At the r2SCAN+rVV10 level, TiBeBC (No. 164) shows a calculated density of 4.00 g/cm^3, a formation energy ΔE_cp relative to the most competing phases of 50 meV atom⁻¹, a cohesion energy of 6.44 eV per atom and a Fermi-level density of states of 0.24 per eV per atom.
At the DFT-HSE06 level, KTbO₂ (No. 166) (remark: 4f levels left out) shows a calculated band gap of 5.5 eV.
At the DFT-PBE level, LuHfIr₂ (No. 225) shows a net magnetic moment μ of 0.0 μB/atom.
At the DFT-r2SCAN level, Sr₂AuH₃ (No. 164) shows an enthalpy of formation of -0.6 eV per atom.
At the HSE06 with spin-orbit coupling level, CsInSe2 (C2/c) shows a minimum direct gap minus fundamental gap from HSE06 with spin-orbit coupling of 0.00 eV and a HSE06 energy gap without minus with spin-orbit interaction of 0.10 eV.
At the DFT-r2SCAN level, MgSn₂F₆ (No. 14) (metal: Mg) shows an onset voltage of reduction relative to magnesium of 2.15 V, a gravimetric magnesium storage capacity in the initial reduction step of 285 mAh/g, an oxidation potential vs. Mg metal of 2.40 V and a Mg capacity of the first oxidation step of 64 mAh/g.
According to DFT-r2SCAN, Lu₂Pt₃Sn₃ (No. 193) has a calculated band gap of 0.0 eV.
At the PBEsol+U+V level, Sr₃Fe₂O₅ (No. 71) (element: Fe) shows an average Hubbard interaction ⟨U⟩ by the linear-response (LR) method of 7.05 eV, a mean extended Hubbard parameter V for metal–ligand pairs (linear response) of 1.15 eV and a d-orbital contribution to the valence band maximum from PBEsol+U+V of 22 %.
According to DFT-r2SCAN, Mg₅Tl (No. 8) has an enthalpy of formation of 0.0 eV per atom.
At the DFT-r2SCAN level, Ca₅Ge₃H (No. 140) shows an average volume per atom of 24 Å3/atom.
According to DFT-r2SCAN, SrEu₂F₆ (No. 71) (remark: the magnetic order is undecided) has a net magnetic moment μ of 1.6 μB/atom.
According to r2SCAN+U, ZnNi4O5 (R3m) has a largest local moment of 1.66 Bohr magnetons, a μ_0M_s of 0.00 T, an unsigned degree of spin polarisation at E_F of 83 % and an energy gain of the FM state over the most stable alternative spin configuration of -85 meV per magnetic atom.
At the DFT-r2SCAN level, NaLi2TaO4 (Pmn21) shows an average volume per atom of 12 Å3/atom.
At the a fit to the RPA's screening (on r2SCAN's bands) level, NaLiTe (P63mc) shows a screening wave vector of 1.10 Å⁻¹.
According to DD-RSH-CAM with spin-orbit coupling, CaZn₂N₂ (No. 164) has a calculated band gap of 2.1 eV. When it is measured, the band gap is 1.8 eV (trigonal P-3m1, powder, 300 K, diffuse reflectance).
According to DFT-r2SCAN, α-AgF2 (Pbca) has a shear modulus G of 20 GPa and a Young modulus of 55 GPa.
At the r2SCAN linear response level, MoSiTe3 (R-3) shows a magnon band width W_mag (linear-response method) of 85 meV, a Weiss constant θ from linear-response J_ij of -435 K and a magnon velocity from linear response of 33.4 km s⁻¹.
According to PBEsol+DMFT at 600 K, CaMoO₃ (No. 167) (double counting: following, kelvin: 600) has a magnetic-ion PDOS normalized to the total DOS at the poorer DMFT gap edge (0 when the gap is absent or determined by a wide band) of 0.0 %.
At the r2SCAN+rVV10 level, CoMn₃Te₄ (No. 111) shows a calculated band gap of 0.3 eV.
According to DD-r2SCANH, B₃O₄F (No. 29) has a bandgap difference (lowest direct − fundamental, DD-r2SCANH) of 0.22 eV.
At the PBEsol+DMFT at 600 K with a fixed double counting, paramagnetic level, fct iron platinum (double counting: fixed, kelvin: 600) shows a DMFT-calculated electronic gap of the paramagnet of 0.0 eV, a largest long-time local moment (z component, paramagnetic DMFT) of 2.7 Bohr magnetons and a largest instantaneous local magnetic moment along one axis from DMFT of 2.87 Bohr magnetons.
According to DFT-r2SCAN, Cu₂WO₄ (No. 42) has an enthalpy of formation of -1.5 eV per atom.
According to DFT-r2SCAN, TiCo₂Pd (No. 123) has a calculated density of 8.79 g/cm^3, a formation energy ΔE_cp relative to the most competing phases of 61 meV atom⁻¹, a cohesion energy of 4.85 eV per atom and a Fermi-level density of states of 0.48 per eV per atom.
At the DFT (LDA) level, PtO₂ (platinic oxide) (No. 166) (compare: structure) shows a LDA equilibrium volume of 11.34 Å3/atom and a formation energy in the local density approximation of -0.757 eV per atom. In experiments on PtO2 (phase not stated), the formation enthalpy is -134 kJ/mol (298 K).
At the HSEsol level, RbCu₄Br₅ (No. 216) shows a net magnetic moment μ of 0.0 μB/atom.
According to DFT-r2SCAN, UCN (No. 12) has a calculated band gap of 0.0 eV.
According to r2SCAN+rVV10, TlReOCl5 (Ama2) has a net magnetic moment μ of 0.0 μB/atom.
At the PBE force theorem level, NbFeGe (No. 189) (transition: Néel) shows a Curie–Weiss temperature from the magnetic force theorem of -161 K.
According to DFT-r2SCAN, La2Co15Al2 (R-3m) has a largest local moment of 1.83 Bohr magnetons, a μ_0M_s of 1.06 T, an unsigned degree of spin polarisation at E_F of 47 % and an energy gain of the FM state over the most stable alternative spin configuration of 162 meV per magnetic atom.
At the DFT-r2SCAN level, KCuH2 (C2/c) shows a calculated density of 2.75 g/cm^3 and a cohesion energy of 2.55 eV per atom.
According to r2SCAN+U, La₂CuTiO₆ (No. 14) has an enthalpy of formation of -3.1 eV per atom.
According to DFT-HSE06, Ba₃Ir(CN)₃ (No. 174) has a calculated band gap of 0.0 eV.